In3Te2S (#164) was studied in MACE-MPA-0 (machine-learned potential), where its lowest Γ-point phonon frequency excluding acoustic modes (imaginary reported as negative) equals 51.22 cm-1. AsTe (#225) (+1% (001) biaxial strain) was studied in LDA, where its calculated energy band gap equals 0.00 eV. Within PET-OMAD-S (machine-learned potential), SiGe (P3m1) is found to have a lowest Γ-point phonon frequency excluding acoustic modes (imaginary reported as negative) of 59.05 cm-1. Within GGA-PBE, Au2PbPSb (#38) (uniaxial strain ε = +3.6% along [010]) is found to have an electronic density of states near the Fermi level (within about 0.2 eV) of 0.353 states/eV per atom. IrPtGeSi (#6) (-1% (010) biaxial strain) was studied in GGA-PBE, where its longest Ge–X distance (X = first-shell neighbor) equals 2.939 angstrom and its strain perpendicular to the (010) plane equals 0.999 %. 2H delafossite CuAlO2 (-3.6% (0001) biaxial strain) was studied in optB88-vdW, where its energy relative to the unstrained structure equals 30.85 meV per atom and its average in-plane stress (tensile positive) equals -14.45 GPa. scandium gallium oxide (Sc3GaO6) (#146) was studied in GGA-PBEsol, where its CBM effective mass equals 1.75 m0. Sn2S3Se (#6) was studied in PBE+D3(BJ), where its calculated E_g^dir equals 1.101 eV. cadmium zinc arsenide (CdZn5As4) (#111) was studied in GGA-PBEsol, where its mass per unit volume equals 5.880 g/cm³, its average nearest-neighbor distance ⟨d_NN⟩ equals 2.532 angstrom, its lattice parameter along the a axis equals 6.006 angstrom, its c-axis lattice parameter equals 5.787 angstrom and its mean bond length between the As site and its 6 nearest neighbours equals 2.571 angstrom. Within PET-OMat-S (machine-learned potential), the Na-Cu compound NaCu2 (#227) is found to have a speed of sound (longitudinal, polycrystalline) of 4.268 km/s, a polycrystalline transverse sound velocity of 2.310 km/s and a Debye temperature from elastic constants of 306.6 K. Ca5OSe4 (#139) was studied in SevenNet-l3i5 (machine-learned potential), where its c44 equals 24.35 GPa, its Poisson's ratio from the Hill-averaged bulk and shear moduli equals 0.251, its speed of sound (longitudinal, polycrystalline) equals 4.903 km/s, its polycrystalline transverse sound velocity equals 2.826 km/s and its Debye temperature from elastic constants equals 322.0 K. Within mBJ, aluminum nitride (AlN) (-0.8% (0001) biaxial strain) is found to have a calculated energy band gap of 5.68 eV. Measurements on unstrained AlN (wurtzite, P63mc) find a band gap of 6.23 eV. Within GGA-PBEsol, ZnSiO3 (#44) (uniaxial strain ε = +1.2% along [100]) is found to have a CBM effective mass of 0.32 m0. Within GGA-PBEsol, hafnium titanium oxide (Hf2TiO6) (#71) (pressurized to 8 GPa) is found to have a longest Ti–X distance (X = first-shell neighbor) of 2.105 angstrom and a volume change of -2.824 %. Within PET-OMat-S (machine-learned potential), RbAu (Pm-3m) (remark: without LO-TO splitting) is found to have a top zone-centre optical mode of 60 cm-1. indium aluminum gallium oxide (In2AlGaO6) (#146) (+2% (0001) biaxial strain) was studied in HSE06@PBE, where its calculated energy band gap equals 3.49 eV. magnesium zinc oxide (MgZnO2) (#156) (uniaxial strain ε = +0.8% along [0001]) was studied in GGA-PBE, where its static dielectric constant ε_0 equals 7.9. Ge2HfTiO8 (#71) was studied in GGA-PBEsol, where its mass per unit volume equals 6.623 g/cm³, its average nearest-neighbor distance ⟨d_NN⟩ equals 1.928 angstrom, its lattice parameter along the a axis equals 5.931 angstrom, its b equals 6.450 angstrom, its c-axis lattice parameter equals 6.549 angstrom and its mean bond length between the Ge site and its 6 nearest neighbours equals 1.920 angstrom. Ta3NbO10 (Pm) (at 10 GPa) was studied in GGA-PBEsol, where its longest O–X distance (X = first-shell neighbor) equals 2.176 angstrom and its volume change equals -4.278 %. Within GGA-PBEsol, scandium tantalum oxide (ScTaO4) (#36) (pressurized to 5 GPa) (remark: doubtful) is found to have a CBM effective mass of 1.91 m0. An atomically thin sheet of GeSe (biaxial in-plane strain ε = +3%) was studied in r²SCAN, where its conduction band minimum below the vacuum level equals 3.52 eV. W3MoSe4Te4 (#25) (uniaxially strained by -3% along [001], zero transverse strain) was studied in rev-vdW-DF2, where its CBM effective mass equals 0.54 m0. L12 AuCu3 (#221) (+1.6% (001) biaxial strain) was studied in EAM (force field), where its mean atomic volume equals 13.1 Å³/atom. Experiment gives unstrained AuCu3 (Pm-3m) a volume of 13.08 Å³/atom (diffraction). Within r²SCANh, ScCuS2 (P3m1) (at 3 GPa) is found to have a calculated E_g^dir of 2.479 eV. Experimentally, ScCuS2 (P3m1) at ambient pressure has a smallest direct gap of 2.3 eV (optical absorption).